Computed values

Q: What does GGA-PBE give for La2RuAlO6 [I4/m]?
A: The lattice parameter a is 5.489 Å, the lattice parameter c is 7.882 Å, the calculated density is 7.019 g/cm^3, the mean NN distance is 2.037 Å, the shortest center-to-vertex distance in the La coordination polyhedron is 2.493 Å and the longest center-to-vertex distance in the La coordination polyhedron is 2.745 Å.

Task: estimate the PET-OMat-S (machine-learned potential) result for zinc-blende gallium bismuthide.
Answer: K_0 36 GPa

Q: What does optB86b-vdW give for TiV2Si2C5 [R3m, rhombohedral] (remark: doubtful: it includes the strain energy of another functional's geometry)?
A: The E_form is -0.05 eV atom⁻¹.

Task: estimate the r²SCAN+rVV10 result for gold(I) chloride [P42/ncm, tetragonal].
Answer: average volume per atom 24.3 Å³ per atom

Task: estimate the GGA-PBEsol result for Au2CuSn3 [P63/mcm, hexagonal] (biaxially strained by +2% in the (0001) plane).
Answer: electronic density of states near the Fermi level (within about 0.4 eV) 0.367 states/eV per atom, strain energy 8.291 meV/atom and average in-plane stress (tensile positive) 3.206 GPa

Q: What does r²SCAN give for HfZr2TiO8 [I-42m, tetragonal]?
A: The direction-averaged hole mass m_h (harmonic mean) is 1.666 mₑ.

Q: What does r²SCAN give for Cd2Al3GaS8 [C2] (+1.5% biaxial strain in the (010) plane)?
A: The lattice parameter a is 8.035 Å, the cell parameter along the b axis is 9.952 Å, the lattice parameter c is 8.035 Å, the calculated density is 3.267 g/cm^3, the mean NN distance is 2.302 Å and the shortest center-to-vertex distance in the Cd coordination polyhedron is 2.562 Å.

Task: estimate the WC result for Nb2VN3 [Immm, orthorhombic].
Answer: net magnetic moment μ 0.15 Bohr magnetons per atom

Q: What does RPBE give for Cu2InAlO4 [P-3m1, trigonal] (ε_biax = +1.6% in the (0001) plane, all other strains zero)?
A: The theoretical E_g (direct) is 1.355 eV.

Q: What does PBEsol0 give for tantalum pentoxide [Pmmn, orthorhombic] (biaxially strained by +1% in the (100) plane)?
A: The theoretical E_g (direct) is 5.067 eV.
In the lab, unstrained Ta2O5 (Amm2) shows a band gap of 4.0 eV (powder, diffuse reflectance).

Task: estimate the GGA-PBEsol result for Sn2CSi [R3m, rhombohedral].
Answer: average volume per atom 21.0 Å³ per atom

Task: estimate the PET-OMat-S (machine-learned potential) result for ZrTaN2 [P-3m1, trigonal].
Answer: K_0 260 GPa

Q: What does vdW-DF-cx give for AuCuSn8 [C222] (+1.6% uniaxial strain along [010], other dimensions held) (remark: doubtful)?
A: The electronic density of states near the Fermi level (within about 0.2 eV) is 0.475 states/eV per atom.

Q: What does GGA-PBEsol give for Ga3AlN2P2 [Cm, monoclinic]?
A: The average volume per atom is 15.5 Å³ per atom.

Task: estimate the CHGNet 0.3.0 (machine-learned potential) result for LaCu4Ni [Cmmm] (-3% biaxial strain in the (001) plane).
Answer: average volume per atom 14.9 Å³ per atom

Q: What does GGA-PBEsol give for ordered Ge0.3Si0.7 [R3m, rhombohedral] (biaxially strained by -1% in the (0001) plane)?
A: The strain along the (0001) plane normal is 0.438 %.

Task: estimate the HSE result for hexagonal zinc selenide.
Answer: theoretical E_g (direct) 2.301 eV
Experiment gives it a band gap of 2.8 eV (wurtzite).

Task: estimate the rev-vdW-DF2 result for iron phosphorus trisulfide [C2/m, monoclinic] (biaxially strained by -2.4% in the (001) plane) (remark: not the ground state).
Answer: net magnetic moment μ 0.00 Bohr magnetons per atom

Task: estimate the PET-OMat-S (machine-learned potential) result for 4H-zinc sulfide [P63mc, hexagonal] (biaxially strained by -0.75% in the (0001) plane) (remark: without LO-TO splitting).
Answer: highest optical phonon frequency at Γ 330 cm⁻¹
Experiment gives unstrained ZnS (F-43m) a highest zone-centre phonon of 277 cm⁻¹ (Raman scattering at room temperature).

Task: estimate the rSCAN result for TiGeSi2O8 [P3m1, trigonal].
Answer: direction-averaged hole mass m_h (harmonic mean) 1.915 mₑ

Task: estimate the MACE-MPA-0 (machine-learned potential) result for Ba2ZnSeO6 [Fm-3m, cubic] (remark: without LO-TO splitting).
Answer: highest optical phonon frequency at Γ 559 cm⁻¹

Q: What does r²SCAN give for Na3Li2FeO4 [Pmn21]?
A: The net magnetic moment μ is 0.50 Bohr magnetons per atom.

Task: estimate the GGA-PBE result for MoVN2 [P-6m2, hexagonal].
Answer: average volume per atom 9.4 Å³ per atom

Q: What does GGA-PBE give for BaAl2ZrO6 [R32, rhombohedral] (at p = 1.5 GPa)?
A: The direction-averaged hole mass m_h (harmonic mean) is 1.052 mₑ.

Q: What does revPBE give for ordered Hf0.5Ti0.5Te2 [P-4m2, tetragonal] (remark: doubtful: it includes the strain energy of another functional's geometry)?
A: The E_form is -0.40 eV atom⁻¹.

Q: What does GGA-PBE give for a 2D sheet of Bi2Sc2SeS3Te2?
A: The E_vac − E_VBM is 5.90 eV.

Task: estimate the GGA-PBEsol result for Fe4CoPt2Ni [Cm] (-0.75% biaxial strain in the (001) plane).
Answer: net magnetic moment μ 1.70 Bohr magnetons per atom

Task: estimate the GGA-PBEsol result for cadmium selenite [Pnma, orthorhombic] (biaxially strained by +1.6% in the (010) plane).
Answer: lattice parameter a 6.369 Å, cell parameter along the b axis 7.905 Å, lattice parameter c 5.398 Å, calculated density 5.850 g/cm^3, mean NN distance 1.845 Å and shortest center-to-vertex distance in the Se coordination polyhedron 1.731 Å
Experiment gives CdSeO3 (Pnma) a = 6.277, b = 8.085, c = 5.294 Å (298 K, diffraction, on the paper's own axes).

Q: What does PET-OMAD-S (machine-learned potential) give for osmium trioxide [Pm-3m, cubic]?
A: The lowest zone-center optical phonon frequency (negative if imaginary) is 323.7 cm⁻¹.

Q: What does PBE+U give for NaFeF3 [Cmcm]?
A: The average volume per atom is 12.4 Å³ per atom.
In experiments on it, the volume is 11.95 Å³/atom (300 K, diffraction).

Task: estimate the PBE+U result for gadolinium ruthenate [I41/amd, tetragonal].
Answer: net magnetic moment μ 0.00 Bohr magnetons per atom

Task: estimate the GGA-PBEsol result for PbSe2O5 [P21/c].
Answer: average volume per atom 15.5 Å³ per atom
In experiments on it, the volume is 15.58 Å³/atom (295 K, diffraction).